When Y5Pb3 (P63/mcm) is calculated with DFT-PBEsol, the cell volume per atom is 28.3 A^3/atom.
We ran LAK on Li2CuGe (F-43m) and found that its cell volume per atom is 13.3 A^3/atom.
When Sc2InN3 (C2/m) is calculated with LAK, the cell volume per atom is 12.1 A^3/atom.
When TlGaSeTe (C2) is calculated with MACE-MPA-0 (machine-learned potential), the cell volume per atom is 32.1 A^3/atom.
We ran DFT-PBE on Cu2SnPAs (P4mm) and found that its cell volume per atom is 20.2 A^3/atom.
We ran GFN1-xTB (tight binding) on ordered AlP0.5As0.5 (P-4m2) and found that its cell volume per atom is 21.5 A^3/atom.
We ran DFT-PBEsol on Ti5VO10 (Amm2) (+3% isotropic strain within the (001) plane) and found that its cell volume per atom is 11.4 A^3/atom.
When ZrVSe4 (Pc) (-0.8% biaxial strain in the (001) plane) is calculated with DFT (LDA), the cell volume per atom is 20.6 A^3/atom.
We ran DFT-r2SCAN on ordered Sn2.5Ge0.5C2 (R3m) and found that its cell volume per atom is 18.4 A^3/atom.
We ran Stillinger-Weber (force field) on zinc-blende mercury(II) selenide and found that its cell volume per atom is 28.2 A^3/atom. Experiment gives it a volume of 28.07 Å³/atom (diffraction).
When HfZrN2 (Cm) is calculated with SevenNet-l3i5 (machine-learned potential), the cell volume per atom is 12.0 A^3/atom.
When NaLiTaVO6 (R3) is calculated with DFT (LDA), the cell volume per atom is 10.2 A^3/atom.
When A15 Mo3Os (Pm-3n) (-1.2% isotropic strain within the (001) plane) is calculated with PET-OMat-S (machine-learned potential), the cell volume per atom is 15.3 A^3/atom. When unstrained Mo3Os (Pm-3n) is measured, the volume is 15.34 Å³/atom (diffraction).
When V3Mn3Sn2 (P-6m2) is calculated with PET-OMat-S (machine-learned potential), the cell volume per atom is 14.5 A^3/atom.
We ran PET-OMAD-S (machine-learned potential) on LaScPb (I4/mmm) and found that its cell volume per atom is 29.2 A^3/atom.
We ran DFT-r2SCAN on C15 HfV2 (Fd-3m) and found that its cell volume per atom is 16.1 A^3/atom. In experiments on it, the volume is 16.87 Å³/atom (diffraction).